Computed values

With r2SCAN+U, we obtain for Ag2MgNiF6 (Fm-3m, cubic) (remark: has imaginary modes; without LO-TO splitting) a highest zone-center phonon frequency of 567 cm⁻¹.

Calculations on Ag3AsS4 (P-43n, cubic) with r2SCAN (remark: has imaginary modes; without LO-TO splitting) yield a highest zone-center phonon frequency of 398 cm⁻¹.

Calculations on Gd7CoI12 (P1, triclinic) with r2SCAN+rVV10 (remark: without LO-TO splitting) yield a highest zone-center phonon frequency of 225 cm⁻¹.

Calculations on BaCa2PtO5 (Immm, orthorhombic) with r2SCAN (remark: has imaginary modes; without LO-TO splitting) yield a highest zone-center phonon frequency of 691 cm⁻¹.

Calculations on Ba2Ca2As2O (I4/mmm, tetragonal) with r2SCAN+rVV10 (remark: without LO-TO splitting) yield a highest zone-center phonon frequency of 335 cm⁻¹.

With r2SCAN+rVV10, we obtain for ThPo2Br2 (C2/m, monoclinic) (remark: without LO-TO splitting) a highest zone-center phonon frequency of 167 cm⁻¹.

With r2SCAN+rVV10, we obtain for MnPS3 (C2/m, monoclinic) (remark: without LO-TO splitting) a highest zone-center phonon frequency of 568 cm⁻¹. When it is measured, the highest zone-centre phonon is 580 cm⁻¹ (at room temperature, by Raman spectroscopy, on a single crystal).

With r2SCAN+rVV10, we obtain for Mg2CdZn2Te5 (I-4m2, tetragonal) (remark: without LO-TO splitting) a highest zone-center phonon frequency of 300 cm⁻¹.

Calculations on Rb3FeF6 (Fm-3m, cubic) with r2SCAN+U (remark: has imaginary modes; without LO-TO splitting) yield a highest zone-center phonon frequency of 541 cm⁻¹.

With r2SCAN, we obtain for Bi3Mg2Sb3O14 (R-3m, rhombohedral) (remark: has imaginary modes; without LO-TO splitting) a highest zone-center phonon frequency of 788 cm⁻¹.

Calculations on RbEuI3 (Cmcm) with r2SCAN+rVV10 (remark: without LO-TO splitting) yield a highest zone-center phonon frequency of 123 cm⁻¹.

Calculations on MgSn(SO4)3 (R3c, rhombohedral) with r2SCAN (remark: has imaginary modes; without LO-TO splitting) yield a highest zone-center phonon frequency of 1382 cm⁻¹.

With r2SCAN+rVV10, we obtain for K2ZnCl4 (Pna21, orthorhombic) (remark: has imaginary modes; without LO-TO splitting) a highest zone-center phonon frequency of 327 cm⁻¹.

With r2SCAN, we obtain for CaAg(SeO4)2 (C2/m, monoclinic) (remark: without LO-TO splitting) a highest zone-center phonon frequency of 936 cm⁻¹.

With r2SCAN, we obtain for AgScV2O7 (C2, monoclinic) (remark: without LO-TO splitting) a highest zone-center phonon frequency of 927 cm⁻¹.

Calculations on Cs3Pb2(CO3)3I (C2/m) with r2SCAN (remark: without LO-TO splitting) yield a highest zone-center phonon frequency of 1489 cm⁻¹.